| crystal | symmetry | case | theory | remark | result | experiment |
|---|---|---|---|---|---|---|
| cassiterite (tin(IV) oxide) | - | - | DFT-LDA | - | calculated largest E<sub>g</sub> near the Fermi energy 1.058 eV; calculated E<sub>gap</sub> (HOMO-LUMO) 1.058 eV | band gap 3.5 eV (n-type electrode) |
| Sr2Sb2O7 | Imma | - | GGA-PBEsol | - | calculated largest E<sub>g</sub> near the Fermi energy 1.589 eV; calculated E<sub>gap</sub> (HOMO-LUMO) 1.589 eV | optical gap 4.3 eV (from a Tauc plot, at an unstated temperature, by diffuse reflectance, on a powder) |
| trigonal Na3InCl6 | P-31c | Te substituting for Cl, 1 in 24 | HSE06 hybrid DFT | - | calculated largest E<sub>g</sub> near the Fermi energy 1.656 eV; calculated E<sub>gap</sub> (HOMO-LUMO) 1.540 eV; net μ<sub>spin</sub> per cell 1 Bohr magnetons; maximum local spin moment 0.569 Bohr magnetons | - |
| Ga<sub>5</sub>AlN<sub>4</sub>P<sub>2</sub> | #146 | substitutional B impurity at the Ga site (next to 4 N), 1 in 10 | GGA-PBEsol | - | calculated largest E<sub>g</sub> near the Fermi energy 0.636 eV; calculated E<sub>gap</sub> (HOMO-LUMO) 0.636 eV | - |
| InGaAl2N4 | P-42c | - | HISS | - | calculated largest E<sub>g</sub> near the Fermi energy 4.314 eV; calculated E<sub>gap</sub> (HOMO-LUMO) 4.314 eV | - |
| KHO | #14 | neutral He interstitial, 24-atom cell | r2SCAN+D3(BJ) | - | calculated largest E<sub>g</sub> near the Fermi energy 4.840 eV; calculated E<sub>gap</sub> (HOMO-LUMO) 4.840 eV | - |
| SrTa<sub>4</sub>O<sub>11</sub> | #182 | substitutional P impurity at the O site (site 2 of 3), 1 in 22 | optB86b-vdW | doubtful | calculated largest E<sub>g</sub> near the Fermi energy 1.139 eV | - |
| Ga<sub>2</sub>AlN<sub>3</sub> | #20 | neutral Ga-site vacancy (site 1 of 2), 48-atom cell | GW (G0W0 from r2SCAN) | - | calculated largest E<sub>g</sub> near the Fermi energy 1.899 eV; calculated E<sub>gap</sub> (HOMO-LUMO) 1.473 eV | Ga2AlN3 (alloy, P63mc): band gap 4.09 eV (film, photoluminescence peak) |